DFT results

VMg2O3 (#71) was studied in hybrid DFT (HSE06), where its volume equals 9.5 Å^3/atom.

Lu2S3 (#62) (-1% [001] uniaxial strain) was studied in hybrid DFT (HSE06), where its calculated VBM–CBM gap equals 1.51 eV. In the lab, unstrained Lu2S3 (R-3c) shows a band gap of 3.2 eV.

B1 BaO (+3% shear deformation between [001] and [110]) was studied in WC (remark: doubtful), where its conduction-band effective mass equals 0.50 mₑ. As measured, unstrained BaO (phase not stated) has an electron mass of 0.59 m_e (600 K, Hall mobility).

Within mBEEF, Cu3Co2 (#166) is found to have a net spin moment of 0.71 μB/atom.